Computed values

According to PET-OMAD-S (machine-learned potential), Li6ZnO4 (P42/nmc) (+0.5% biaxial strain in the (001) plane) has a mean atomic volume of 8.9 Å³ per atom. At the MACE-MPA-0 (machine-learned potential) level, InKP2S7 (C2) (+1.5% biaxial strain parallel to (010)) shows a mean atomic volume of 27.0 Å³ per atom. Experiment gives unstrained InKP2S7 (C2) a volume of 24.74 Å³/atom (diffraction).